Experiment gives NdCoAsO (P4/nmm) an ordered moment of 1.39 μB (tetragonal ZrCuSiAs type, for Nd, 0.3 K, powder neutron diffraction). According to DFT-PBEsol, NdCoAsO in P4/nmm has a mean density of states in a window of roughly ±0.2 eV centred on EF of 1.895 states/eV per atom, a degree of spin polarisation around EF of 87.83 % and a largest single-site spin moment (m_max) of 2.865 Bohr magnetons.
According to DFT-PBEsol, a neutral Mg monovacancy in a sheet of magnesium manganese iodide (Mg2MnI6) (36-atom simulation cell) has a M_tot per cell of 18 Bohr magnetons and a largest single-site spin moment (m_max) of 4.440 Bohr magnetons.
At the DFT-r2SCAN level, the Au-Ag-In compound AuAgIn4 in No. 123 shows a cell length a of 4.649 Å and a c-axis lattice parameter of 6.623 Å.
At the HSE06+D3(BJ) level, As at the Te position (site 1 of 4) in Hf3S2Te4 in No. 156 (1 out of 16) shows a substitutional energy of 0.9 eV.
According to DFT-r2SCAN, the (110) surface of ScTiCu4Al2 in I41/amd (10.7 Å film) has a surface formation energy of 1.8 J/m2.
According to DFT-r2SCAN, a neutral Cu-on-Ag antisite defect in Ag-Cu compound AgCu5 in No. 123 (54-atom simulation cell) has a mean density of states in a window of roughly ±0.4 eV centred on EF of 0.282 states/eV per atom.
In the lab, Cd0.5Zn0.5S0.5Se0.5 (wurtzite, P63mc) shows a band gap of 2.43 eV (film, 300 K, optical transmission). At the TASK level, CdSSeZn in No. 25 shows a theoretical largest eigenvalue gap in the neighborhood of the Fermi level of 2.521 eV and a theoretical HOMO-LUMO energy gap ΔEHL of 2.521 eV.
According to r2SCAN+SOC, a neutral N monovacancy in niobium molybdenum nitride (NbMoN2) in No. 187 (36-atom supercell, elemental reference states) (remark: doubtful: it includes the strain energy of another functional's geometry) has an E_f of 1.9 eV.
According to DFT-r2SCAN, molybdenum vanadium selenide (MoVSe4) in No. 51 has a mean density of states in a window of roughly ±0.4 eV centred on EF of 0.558 states/eV per atom.
According to MS0, Mg at the Al position (site 2 of 2) in Al6BGaN8 in No. 115 (1 out of 12) has a theoretical largest eigenvalue gap in the neighborhood of the Fermi level of 3.809 eV and a theoretical HOMO-LUMO energy gap ΔEHL of 0.000 eV.
At the r2SCAN+SOC level, a neutral Te-on-Y antisite defect (next to 3 Se and 3 Te) in PSe3Te4Y8 in No. 166 (32-atom supercell, elemental reference states) (remark: doubtful: it includes the strain energy of another functional's geometry) shows an E_f of 2.4 eV.
At the BEEF-vdW level, the (10-11) surface plane of Ba-Cu-Zn compound Ba2CuZn in No. 194 (11.2 Å thick) (remark: doubtful: it includes the strain energy of another functional's geometry) shows a surface formation energy of 0.6 J/m2.
At the DFT (LDA) level, the (11-20) surface plane of lithium barium copper phosphide (LiBa2CuP2) in No. 187 (10.7 Å thick) (remark: doubtful: it includes the strain energy of another functional's geometry) shows a surface formation energy of 0.8 J/m2.
According to DFT-HSE06, the (10-10) surface plane of potassium yttrium telluride (KYTe2) in No. 166 (5.1 Å thick) has a theoretical band-gap energy of 1.4 eV.
At the SevenNet-l3i5 (machine-learned potential) level, tantalum iron cobalt arsenide (TaFeCo2As2) in No. 26 shows an E_f of -0.3 eV per atom.
According to HSE06+D3(BJ), Sb at the W position (next to 6 Te) in S5Te3V2W2 in No. 156 (1 out of 6) has a mean density of states in a window of roughly ±0.4 eV centred on EF of 0.225 states/eV per atom, a degree of spin polarisation around EF of 10.70 %, a M_tot per cell of 5.755 Bohr magnetons and a largest single-site spin moment (m_max) of 1.185 Bohr magnetons.